Computed values

We ran DFT-r2SCAN on Cu2MnO4 in P21212 and found that its crystal density is 5.95 g/cm³, its ΔE vs. competing phases is 85 meV atom⁻¹ and its atomization energy per atom is 4.41 eV per atom. We ran PBEsol+DMFT at 600 K, paramagnetic on Li2CoO3 in No. 12 (double counting: following, kelvin: 600) and found that its PM-phase electronic gap within DMFT is 0.0 eV, its largest persistent on-site moment along one axis in the paramagnetic DMFT solution is 1.0 μ_B and its maximum instantaneous local moment along a single axis (DMFT) is 1.55 μ_B. When Rh8Zn5Te5 in No. 87 is calculated with DFT-r2SCAN, the volume per atom is 16.8 A^3/atom. When La2CeO5 in C2/c is calculated with DFT-r2SCAN, the clamped-ion permittivity ε∞ computed with the r2SCAN functional is 4.60. We ran DFT-r2SCAN on EuOBr in P4/nmm and found that its volume per atom is 21.6 A^3/atom. In the lab, EuOBr (P4/nmm) shows a volume of 20.57 Å³/atom (diffraction). We ran r2SCAN+U on Cr2O(PO4) in No. 15 and found that its largest local moment is 3.09 μ_B, its μ_0M_s is 0.00 T and its energy by which FM order is favored over the best competing order is -111 meV per magnetic atom. We ran DFT-r2SCAN on BaHfV2O8 in No. 12 and found that its net magnetization is 0.00 μ_B/atom. When LuTa4B5 in No. 74 is calculated with DFT-PBE, the crystal density is 12.62 g/cm³, the ΔE vs. competing phases is 29 meV atom⁻¹, the atomization energy per atom is 7.53 eV per atom and the electronic DOS g(EF) is 0.29 per eV per atom. We ran DFT-HSE06 on Ba2CdH6 in Fm-3m and found that its theoretical direct band gap is 2.53 eV, its crystal density is 4.79 g/cm³ and its ΔE vs. competing phases is 59 meV atom⁻¹. When Pb2BiO2(AsO4) in No. 36 is calculated with DFT-r2SCAN, the volume per atom is 16.5 A^3/atom. We ran PBE+U on NiMnVO5 in C2/c (remark: the magnetic order is undecided) and found that its largest local moment is 3.48 μ_B, its μ_0M_s is 0.47 T and its energy by which FM order is favored over the best competing order is -2 meV per magnetic atom. We ran DFT-r2SCAN on CsCeCdSe3 in No. 63 and found that its crystal density is 5.06 g/cm³, its ΔE vs. competing phases is -19 meV atom⁻¹ and its atomization energy per atom is 3.85 eV per atom. Experiment gives it a density of 5.233 g/cm³ (orthorhombic, 153 K, calculated from X-ray cell). We ran DFT-r2SCAN on GdPd2Al in No. 62 (remark: the magnetic order is undecided) and found that its largest local moment is 7.10 μ_B, its μ_0M_s is 1.15 T, its abs((N_↑ − N_↓)/(N_↑ + N_↓)) at EF is 3 % and its energy by which FM order is favored over the best competing order is 2 meV per magnetic atom. We ran r2SCAN+rVV10 on Ba3Yb2O5Br in P4/mmm and found that its formation energy from the elements is -3.10 eV per atom. When K3AgAu2Bi2 in No. 6 is calculated with r2SCAN+rVV10, the formation energy from the elements is -0.30 eV per atom. When TlNiCl3 in Pnma is calculated with r2SCAN+U+rVV10, the largest local moment is 1.68 μ_B, the μ_0M_s is 0.00 T and the energy by which FM order is favored over the best competing order is -1 meV per magnetic atom.